DFT results

Calculations on rock-salt gallium monophosphide (Fm-3m, #225) with PET-MAD-S 1.6 (machine-learned potential) yield a heat of formation of -0.03 eV per atom. As measured, GaP (zincblende, F-43m) has a formation enthalpy of -100.2 kJ/mol (298 K).
With DFT (LDA), we obtain for FeSi-type ruthenium monosilicide (P213, #198) an atomic volume of 12.8 A^3/atom.
With WC, we obtain for cubic AuPt3 (Pm-3m, #221) (constrained to the Ni3Au lattice) a lowest optical-branch frequency at the BZ center (negative for an imaginary mode) of 205.3 1/cm.
Calculations on cubic potassium metaniobate (Pm-3m, #221) ((001) biaxial strain, ε = +1%) with LAK yield an atomic volume of 13.2 A^3/atom. Experiment gives unstrained KNbO3 (P4mm) a volume of 12.98 Å³/atom (diffraction).
Calculations on monoclinic Al3Co2Cu (C2/m, #12) ((001) biaxial strain, ε = -3.6%) with DFT (PBE) yield a d_max from Al to its first coordination shell of 2.699 Å and a strain perpendicular to the (001) plane of 3.169 %.
Calculations on tetragonal Ba2O6RuSn (P4/mmm, #123) with DFT (PBEsol) yield an atomic volume of 13.4 A^3/atom.
With DFT (PBEsol), we obtain for TaNb2MoCo8 (R3m) (+2% biaxial strain in the (0001) plane) an atomic volume of 12.4 A^3/atom.
With DFT (r2SCAN), we obtain for NaMgF3 (Pnma) (+4.5% uniaxial strain along [100]) a calculated minimum direct band gap of 7.794 eV.
Calculations on PbSnS2 (P4/mmm) with PW91 yield a calculated band-gap energy of 0.00 eV. In experiments on PbSnS2 (Pnma), the optical gap is 1.05 eV.
With MACE-MPA-0 (machine-learned potential), we obtain for rhombohedral Co3PtS2Si (R-3m, #166) a Hill shear modulus of 39.57 GPa, a Young's modulus (Voigt–Reuss–Hill average) of 106.4 GPa, a second-order elastic constant C11 of 187.6 GPa, a second-order elastic constant C12 of 96.88 GPa, a second-order elastic constant C13 of 86.06 GPa and a second-order elastic constant C33 of 132.5 GPa.
Calculations on SrAg2Si2 (I4/mmm) with DFT (PBEsol) (remark: without LO-TO splitting) yield a top zone-centre optical mode of 406 1/cm.
Calculations on SrAl2HfO6 (I-42m) with DFT (LDA) yield a heat of formation of -3.42 eV per atom.
With DFT (r2SCAN), we obtain for hexagonal tungsten(IV) sulfide (P63/mmc, #194) (uniaxially strained by +3% along [11-20]) a mean electronic dielectric constant ε∞ of 11.38 and a n_avg (long-wavelength limit, mean over directions) of 3.373. As measured, unstrained WS2 (3R, R3m) has an electronic permittivity of 6.8 (along c, from reflectance at 0.83 um, at liquid-nitrogen temperature). As measured, unstrained WS2 (P63/mmc) has a refractive index of 3.75 (at 1550 nm, in the basal plane, spectroscopic ellipsometry).
With DFT (r2SCAN), we obtain for rhombohedral LaY (R3m, #160) ((0001) biaxial strain, ε = -0.5%) an electronic density of states near the Fermi level (within about 0.2 eV) of 1.434 states/eV per atom, an E_strained − E_unstrained of 0.458 meV per atom and a mean in-plane normal stress in the tension-positive convention of -0.391 GPa.
Calculations on orthorhombic IrO8RuTi2 (Cmm2, #35) (under uniaxial strain of -3% in the [010] direction, other dimensions fixed) with DFT (PBE) yield an electronic density of states near the Fermi level (within about 0.4 eV) of 0.418 states/eV per atom, a spin polarization ratio near the Fermi energy of -1.30 %, a maximum site-projected spin moment of 0.333 μ_B, an E_strained − E_unstrained of 14.93 meV per atom and a σ (uniaxial, tension positive) of -14.83 GPa.
Calculations on ZrBr4 (P2/c) with rev-vdW-DF2 yield a heat of formation of -1.68 eV per atom. In experiments on ZrBr4 (cubic, Pa-3), the formation enthalpy is -760.7 kJ/mol (298 K).